At the DFT-r2SCAN level, BaPbTi2O6 (space group Cm) shows an average volume per atom of 13 Å³/atom.
At the PET-OMat-S (machine-learned potential) level, NiAl4 (space group I4/m) shows an average volume per atom of 15 Å³/atom.
According to EAM (force field), Ag5Au2 (space group C2/m) (-1% biaxial strain in the (100) plane) has an average volume per atom of 17 Å³/atom.
According to r2SCAN+D4, CsRbBrI (space group P4/mmm) (under uniaxial strain of -3% in the [100] direction) has an average volume per atom of 50 Å³/atom.
According to DFT-PBEsol, RhNi2Cu5 (space group C2/m) has an average volume per atom of 11 Å³/atom.
At the DFT-r2SCAN level, Mg3Hg3S4Te2 (space group P3m1) shows an average volume per atom of 27 Å³/atom.
At the MACE-MPA-0 (machine-learned potential) level, MgPb3SnTe5 (space group R3m) (7% unlike-species pairs, R3m ordering) shows an average volume per atom of 33 Å³/atom.
According to MEAM (force field), FeCoMn (space group Pnma) (under uniaxial strain of +1% in the [010] direction) has an average volume per atom of 12 Å³/atom.
According to DFT-r2SCAN, SnCd4Se4Te (space group R3m) ((0001) biaxial strain, ε = +2.4%) has an average volume per atom of 25 Å³/atom.
According to mBEEF, WSTe (space group F-43m) has an average volume per atom of 22 Å³/atom.
When unstrained BaNiO3 (P63/mmc) is measured, the volume is 13.20 Å³/atom (diffraction). According to DFT-PBEsol, 2H-barium nickel trioxide (space group P63/mmc) ((11-20) biaxial strain, ε = +1%) has an average volume per atom of 13 Å³/atom.
According to SevenNet-l3i5 (machine-learned potential), Cu2CdO4 (space group I41/a) has an average volume per atom of 11 Å³/atom.